Simulation summary

In the lab, CuGa0.5Al0.5O2 (alloy, R-3m) shows a band gap of 2.84 eV (optical absorption). With GW (G₀W₀@PBE), we obtain for ordered CuGa0.5Al0.5O2 (space group P-3m1) a calculated E_gap of 2.56 eV. Calculations on Hg4Sb (space group R-3m) (at 4.5 GPa) with GGA-PBEsol yield a calculated E_gap of 0.00 eV.